Computed values

Bi2OS2 [P4/nmm], -1.5% biaxial strain in the (001) plane | HSE06+D3 | a-axis length 3.871 Å | unit-cell parameter c 14.15 Å | calculated density 7.803 g/cm3 | ⟨dNN⟩ 2.478 Å | shortest O–neighbor distance in the first coordination shell 2.314 Å | longest center-to-vertex distance in the O coordination polyhedron 2.314 Å; vs expt.: unstrained Bi2OS2 (tetragonal layered, CeOBiS2 type, P4/nmm): a = 3.961, c = 13.802 Å (300 K, synchrotron powder XRD)
cesium nickel fluoride (Cs2NiF4) [I4/mmm] | WC | largest atomic spin magnetic moment 1.610 μB
KVN2 [Fd-3m] | HSE06 (remark: doubtful: two programs disagree under PBEsol) | ΔHf -0.82 eV per atom
barium manganese molybdenum oxide (Ba2MnMoO6) [P4/mmm] | r2SCAN | volume 13.3 A^3/atom; vs expt.: Ba2MnMoO6 (Fm-3m): volume 13.62 Å³/atom (diffraction)
xenon difluoride (XeF2) [I4/mmm] | HSE03 | theoretical VBM–CBM gap 4.11 eV
francium tin hydride (Fr2SnH6) [P-3m1] | PBEsol (remark: doubtful) | total (electronic + ionic) dielectric constant 8.8
LiBSe2 [I-42d], -0.5% uniaxial strain along [001] | MS0 | hole effective mass (harmonic mean over directions) 0.415 m_e | median of the energy distribution of optical transitions 6.760 eV | energy difference ΔE with respect to the unstrained lattice 0.050 meV atom⁻¹ | uniaxial stress σ (positive in tension) -0.190 GPa
Rb2Cu2STe [Amm2] | r2SCAN | electron effective mass m* 0.37 m_e
uranium iridium carbide (U2IrC2) [I4/mmm] | MACE-MPA-0 (machine-learned potential) | ΔHf -0.38 eV per atom
Ag2HfSSe2 [C2/m] | PBEsol | ΔHf -0.69 eV per atom
VAu4 [C2/m], -1.6% biaxial strain in the (001) plane | PET-OMat-S (machine-learned potential) | volume 17.0 A^3/atom
Mn-Fe compound MnFe2 [Fmmm], +1.6% biaxial strain in the (001) plane | MEAM (force field) | volume 12.1 A^3/atom
La2AlSi [Amm2], -3% biaxial strain in the (010) plane | PET-OMat-S (machine-learned potential) | volume 26.4 A^3/atom
tungsten manganese germanide (WMn2Ge) [P4/mmm], +2.25% biaxial strain in the (001) plane | WC | optical reflectance for 589 nm light 57.14 % | index of refraction n for 589 nm light 3.292 | k (589 nm) 3.508 | index of refraction n for 193 nm light 1.499 | k (193 nm) 2.652
pseudowollastonite-type strontium metasilicate, +2.4% uniaxial strain along [010] | rigid-ion Morse (force field) | energy difference ΔE with respect to the unstrained lattice 1.237 meV atom⁻¹ | uniaxial stress σ (positive in tension) 1.072 GPa
BaBiPO6 [P312] | PBEsol | electron effective mass m* 0.47 m_e